Simulation summary

With r²SCAN, we obtain for pyrite-type iridium oxide a V/N of 9.7 Å3/atom. In experiments on IrO2 (P42/mnm), the volume is 10.68 Å³/atom (diffraction).